[GGA-PBEsol] Hf₂Cu₂SnSiAs₂ (space group P4̄m2, No. 115) (remark: without LO-TO splitting): maximum zone-center phonon frequency (no LO-TO splitting) = 332 1/cm
[HSE] Sr₃PbH₂ (space group Cmcm, No. 63) (remark: without LO-TO splitting): maximum zone-center phonon frequency (no LO-TO splitting) = 994 1/cm
[rev-vdW-DF2] cinnabar-type HgSe (space group P3221), at 1 GPa (remark: without LO-TO splitting): maximum zone-center phonon frequency (no LO-TO splitting) = 203 1/cm; vs measured: HgSe (F-43m) at ambient pressure: highest zone-centre phonon = 133 cm⁻¹ (90 K, Raman scattering)
[GGA-PBEsol] Cu₂ZnPbS₂Se₂ (space group Fmm2, No. 42) (remark: without LO-TO splitting): maximum zone-center phonon frequency (no LO-TO splitting) = 295 1/cm